Formula & Symmetry & Case & Method & Theoretical energy band gap [eV] & experiment \\
\hline
trigonal Ni₄Ag₅Sn₃ & P3m1 & at 6 GPa & vdW-DF2 & 0.0 & - \\
orthorhombic Ti₂NbVS₈ & Pmmm & [010], [100] shear strain component = +3% & SCAN & 0.0 & - \\
tetragonal Ca₂ZrTiO₆ & I4/m & lattice parameters set to Sr₂ZrTiO₆ values & HSE06 hybrid DFT & 4.2 & - \\
tetragonal Sn₂AlTaO₆ & P4/mmm & lattice parameters set to Sn₂GaTaO₆ values & mBJ & 2.1 & - \\
monoclinic Ta₃VO₁₀ & Pm & at 9 GPa & PBE+U & 1.6 & - \\
orthorhombic NbRhCoAg & Pmmm & - & r2SCAN meta-GGA & 0.0 & - \\
tetragonal BaSrHf₂O₆ & P4/mmm & +2.4% strain applied along the [001] axis & PBE0@PBE & 6.1 & - \\
monoclinic Ga₃AlP₂As₂ & Pm & biaxially strained by -1.6% in the (001) plane & HSE06@PBE & 1.8 & - \\
alpha-WO₃ & P4/nmm & biaxially strained by -1% in the (001) plane & GW (G0W0@PBE) & 1.2 & unstrained WO3 (P21/c): band gap = 2.7 eV \\
rock-salt LaAs & - & uniaxial ε_[110] = +1.5%, ε⊥ = 0 & optB88-vdW & 0.0 & - \\
ferroelectric NaNO₂ & - & - & DFT (PBE) & 2.5 & optical gap = 3.14 eV (293.15 K, optical absorption edge) \\
monoclinic SrNb₂C₂ & P2/m & biaxially strained by -2% in the (010) plane & DFT (PBEsol) & 0.0 & - \\